DFT results

| formula | space group | case | theory | remark | result | expt. |
|---|---|---|---|---|---|---|
| Rb$_2$NaLiTe$_2$ | P-4m2 | bromine incorporated on the tellurium sublattice (BrTe), 1-in-8 replacement | HSE06 | - | calculated width of the largest electronic gap close to E$_F$ 2.503 eV; calculated energy gap between occupied and unoccupied states 0.000 eV | - |
| Tl3In2I5 | C2/m | - | r2SCAN+rVV10 | - | calculated width of the largest electronic gap close to E$_F$ 1.697 eV; calculated energy gap between occupied and unoccupied states 1.697 eV | - |
| Tl$_2$PdBr$_4$ | P4/mmm | neutral antisite bromine on the thallium sublattice (BrTl), periodic cell with 28 atoms | r2SCAN | - | calculated width of the largest electronic gap close to E$_F$ 0.697 eV; calculated energy gap between occupied and unoccupied states 0.000 eV | - |
| RbGaSbH | P3m1 | tellurium incorporated on the antimony sublattice (TeSb), 1-in-9 replacement | PBEsol | - | calculated width of the largest electronic gap close to E$_F$ 0.583 eV; calculated energy gap between occupied and unoccupied states 0.000 eV | - |
| Cu$_2$GaAlO$_4$ | Imm2 | lead incorporated on the copper sublattice (PbCu) (site 2 of 3), 1-in-8 replacement | BLYP | - | calculated width of the largest electronic gap close to E$_F$ 0.348 eV; calculated energy gap between occupied and unoccupied states 0.000 eV | undoped CuAl0.5Ga0.5O2 (alloy, R-3m): band gap 2.84 eV (optical absorption) |
| CsAgS$_3$ | C2/c | bromine incorporated on the sulfur sublattice (BrS) (6-fold site), 1-in-24 replacement | r2SCAN | - | calculated width of the largest electronic gap close to E$_F$ 1.464 eV; calculated energy gap between occupied and unoccupied states 0.000 eV | - |
| SrPb3Ti4O12 | Amm2 | In substituting for Pb (site 1 of 3), 1 in 6 | r2SCAN+rVV10 | doubtful: it relaxed to a cell whose proportions differ from the given one's by over 8% | calculated width of the largest electronic gap close to E$_F$ 1.061 eV; calculated energy gap between occupied and unoccupied states 0.569 eV | - |
| X1-Lu$_2$SiO$_5$ | - | sodium incorporated on the lutetium sublattice (NaLu) (site 2 of 2), 1-in-8 replacement | HSE06 | - | calculated width of the largest electronic gap close to E$_F$ 3.817 eV; calculated energy gap between occupied and unoccupied states 1.954 eV; total spin magnetic moment of the cell 2 Bohr magnetons; maximum atom-resolved spin moment 0.518 Bohr magnetons | undoped Lu2SiO5 (C2/c): optical gap 6.6 eV (8 K) |
| SrYCuSeTe$_2$ | Cmcm | iodine incorporated on the tellurium sublattice (ITe), 1-in-12 replacement | r2SCAN+D3(BJ) | - | calculated width of the largest electronic gap close to E$_F$ 0.896 eV; calculated energy gap between occupied and unoccupied states 0.000 eV | - |
| wattersite CrHg$_5$O$_6$ | - | neutral oxygen vacancy (VO) (site 3 of 3), periodic cell with 24 atoms | r2SCAN | - | calculated width of the largest electronic gap close to E$_F$ 1.082 eV; calculated energy gap between occupied and unoccupied states 1.082 eV | - |
| Pb$_3$Ga$_3$Ge$_2$SbO$_{14}$ | P321 | neutral antisite antimony on the gallium sublattice (SbGa), periodic cell with 46 atoms | PBEsol | - | calculated width of the largest electronic gap close to E$_F$ 2.542 eV; calculated energy gap between occupied and unoccupied states 2.542 eV | - |
| TiO$_2$-II | Pbcn | - | evGW0@r2SCAN | - | calculated width of the largest electronic gap close to E$_F$ 4.412 eV; calculated energy gap between occupied and unoccupied states 4.412 eV | TiO2 (Pbcn): band gap 3.18 eV (powder, nanostructure, valence-loss EELS and UV-VIS diffuse reflectance) |
| YSc3In2N6 | P-3m1 | neutral N vacancy (next to 3 In and 3 Y), 36-atom cell | PBEsol | doubtful: the moment doesn't fit the electron count, so bands are partly filled on this k-mesh | calculated width of the largest electronic gap close to E$_F$ 0.547 eV; calculated energy gap between occupied and unoccupied states 0.000 eV | - |
| HfS$_3$ | P2$_1$/m | ruthenium incorporated on the sulfur sublattice (RuS) (site 2 of 3), doped with 8.33% ruthenium | HSE06 | - | calculated width of the largest electronic gap close to E$_F$ 1.219 eV; calculated energy gap between occupied and unoccupied states 1.219 eV; total spin magnetic moment of the cell 2 Bohr magnetons; maximum atom-resolved spin moment 1.281 Bohr magnetons | undoped HfS3 (monoclinic P2_1/m, P21/m): band gap 2.45 eV (single crystal, UV-VIS absorption) |
| HfPb5O8 | P-4b2 | far pair | r2SCAN+rVV10+SOC | - | calculated width of the largest electronic gap close to E$_F$ 2.031 eV; calculated energy gap between occupied and unoccupied states 2.031 eV | - |
| Li4CaSb2 | R-3m | Cd substituting for Li (11-fold site), 1 in 28 | SCAN | - | calculated width of the largest electronic gap close to E$_F$ 0.900 eV; calculated energy gap between occupied and unoccupied states 0.000 eV | - |